First-principles data

S2Se2TiZr (space group P3m1) by PBE+D3(BJ)-ATM => shear modulus (VRH average) 25.79 GPa, VRH-averaged elastic modulus E 62.47 GPa, elastic constant C11 116.3 GPa, elastic constant C12 23.54 GPa, elastic constant C13 11.33 GPa, elastic constant C33 41.65 GPa
IrPtSi2 (space group Pmn21), -0.75% uniaxial strain along [010] by PBEsol => cell volume per atom 14 A^3/atom
Br3CsCu (space group C2221), -0.5% biaxial strain in the (010) plane by r2SCAN => lattice parameter a 7.660 Å, unit-cell edge length b 12.87 Å, cell parameter along the c axis 12.65 Å, crystallographic density Dx 4.647 g/cm³, ⟨dNN⟩ 2.666 Å, distance from copper to the closest atom in its first coordination shell 2.371 Å [expt.: Br3CsCu (C2221): a = 7.666, b = 12.776, c = 12.653 Å (diffraction, on the paper's own axes)]
monoclinic LaO4Ta (space group P21/c), -0.75% uniaxial strain along [100] by PET-OMat-S (machine-learned potential) => strain-induced change in total energy 0.299 meV per atom, uniaxial tensile stress (negative in compression) -0.981 GPa